Calculated properties

Sn2Ge3SeTe4 in R3m; DFT (r2SCAN); V/N 29 Å3/atom
intermetallic Y3Pd2 in P4/mbm; DFT (PBEsol); V/N 23 Å3/atom
intermetallic Nb5Ru3 in P4/mmm; PET-OMAD-S (machine-learned potential); V/N 16 Å3/atom
Ca4Mg3CoS8 (calcium magnesium cobalt sulfide) in Fmm2; DFT (r2SCAN); V/N 21 Å3/atom
K4ZnAs2 (potassium zinc arsenide) in R-3m; revTPSS; V/N 36 Å3/atom; vs lab value: volume = 36.67 Å³/atom (293 K, diffraction)
CoCuP in P4/nmm; DFT (r2SCAN); V/N 11 Å3/atom
HfZrGe2O8 in Imm2; hybrid DFT (HSE06); V/N 11 Å3/atom
intermetallic Co3Zn in P4/mmm; DFT (r2SCAN); V/N 11 Å3/atom
Bi2Cl2STe in Cm; r²SCAN+D3(BJ); V/N 30 Å3/atom
Ca6La3Al2GaN3 in C2/m; DFT (r2SCAN); V/N 24 Å3/atom
Fe5Co in P-1; DFT (PBEsol) (remark: doubtful: it relaxed to a cell whose proportions differ from the given one's by over 8%); V/N 11 Å3/atom
Cu2HgS3SeSn in Cm; DFT (PBEsol); V/N 22 Å3/atom